Computed values

We ran LDA on orthorhombic TiCuAl (Imma, no. 74) and found that its net magnetic moment is 0.24 μB per atom.

We ran PBEsol+U on trigonal MoRuIrO6 (P3m1, no. 156) and found that its net magnetic moment is 0.22 μB per atom.

We ran GGA-PBEsol on tetragonal Fe4Ir (I4/m, no. 87) and found that its net magnetic moment is 2.04 μB per atom.

When hexagonal MnAgGa (P63/mmc, no. 194) is calculated with r²SCAN, the net magnetic moment is 1.29 μB per atom.

When tetragonal CaRuO4 (I41/a, no. 88) (under biaxial strain of +1% in the (001) plane) is calculated with mTASK, the net magnetic moment is 0.00 μB per atom.

We ran HSE on tetragonal Fe2CoGe (P4/mmm, no. 123) (+1% (100) biaxial strain, out-of-plane dimension fixed) and found that its net magnetic moment is 2.01 μB per atom. Measurements on unstrained Fe2CoGe (F-43m) find a saturation moment per atom of 1.35 μB (polycrystal, 5 K, SQUID magnetometry at 5 T).

We ran OFR2 on trigonal Co3NiCu8 (P-3m1, no. 164) and found that its net magnetic moment is 0.43 μB per atom.

We ran HSE on rhombohedral LiLa2FeO6 (R-3, no. 148) (remark: not the ground state) and found that its net magnetic moment is 0.30 μB per atom.

When Ir2Au (Fd-3m) is calculated with r2SCAN+rVV10, the net magnetic moment is 0.47 μB per atom.

We ran r²SCAN on orthorhombic Ta2AlCo5 (C222, no. 21) and found that its net magnetic moment is 0.45 μB per atom.

We ran r²SCAN on cubic Ni4InGe3 (Im-3m, no. 229) (lattice parameters set to Ni4AlGe3 values) and found that its net magnetic moment is 0.00 μB per atom.

When tetragonal FeIr3 (P4/mmm, no. 123) (under biaxial strain of +2.25% in the (001) plane) is calculated with GGA-PBEsol, the net magnetic moment is 0.00 μB per atom.

We ran TPSS on tetragonal HfCo2Cu (P4/mmm, no. 123) (lattice parameters set to HfRh2Cu values) and found that its net magnetic moment is 0.22 μB per atom.

We ran rVV10 on monoclinic Cd2MnI5Cl (Cm, no. 8) (+1.5% [100] uniaxial strain) and found that its net magnetic moment is 0.56 μB per atom.

When tetragonal ZrCo2Sn (I4/mmm, no. 139) is calculated with r²SCAN, the net magnetic moment is 0.50 μB per atom. Measurements on ZrCo2Sn (L2_1, Fm-3m) find a saturation moment per atom of 0.378 μB.

We ran TM on tetragonal MnN (I4/mmm, no. 139) and found that its net magnetic moment is 0.00 μB per atom.

We ran LDA on hexagonal Mo3Rh2Co (P-6m2, no. 187) (at 8 GPa) and found that its net magnetic moment is 0.05 μB per atom.

When CuNiGe3O8 (Cm) (-2.25% biaxial strain in the (100) plane, other dimensions held) is calculated with HISS, the net magnetic moment is 0.23 μB per atom.

When trigonal Ta3Ti2CN4 (P3m1, no. 156) is calculated with HSE, the net magnetic moment is 0.14 μB per atom.

When orthorhombic CuSiO3 (Pmma, no. 51) (+3% [010] uniaxial strain) is calculated with PBEsol+SOC (remark: not the ground state), the net magnetic moment is 0.20 μB per atom.

We ran r²SCAN on monoclinic Sr2CrNbO6 (C2/m, no. 12) (+1% [010] uniaxial strain) (remark: not the ground state) and found that its net magnetic moment is 0.30 μB per atom.

When Mg5TiSn2 (C222) (on the lattice of Mg5TiAl2) is calculated with SOGGA, the net magnetic moment is 0.13 μB per atom.

We ran HSE12s on tetragonal MnCoGa (I4mm, no. 107) and found that its net magnetic moment is 2.04 μB per atom.

When triclinic Mn3V2O8 (P-1, no. 2) (lattice parameters set to Zn3V2O8 values) is calculated with MS0, the net magnetic moment is 1.15 μB per atom.

When tetragonal MoRh2Al (I4/mmm, no. 139) is calculated with r²SCAN, the net magnetic moment is 0.27 μB per atom.

We ran optB88-vdW on RuCoAl (Cmcm) (+1.6% biaxial strain in the (001) plane, other dimensions held) and found that its net magnetic moment is 0.70 μB per atom.

We ran LDA (VWN) on cubic NiAlAs (F-43m, no. 216) (lattice parameters set to NiAlP values) and found that its net magnetic moment is 0.00 μB per atom.

When tetragonal ScMnRh2 (P4/mmm, no. 123) is calculated with revTPSS, the net magnetic moment is 1.09 μB per atom.

When tetragonal Nb5Fe (P4/mmm, no. 123) is calculated with r2SCAN+SOC, the net magnetic moment is 0.10 μB per atom.

We ran GGA-PBEsol on TiCo4Al3 (I4/mmm) and found that its net magnetic moment is 0.11 μB per atom.

We ran PBEsol+SOC on CoCu2In2 (P3m1) (remark: doubtful) and found that its net magnetic moment is 0.08 μB per atom.

We ran WC on tetragonal Ti4Al (I4/m, no. 87) (lattice parameters set to Zr4Al values) and found that its net magnetic moment is 0.17 μB per atom.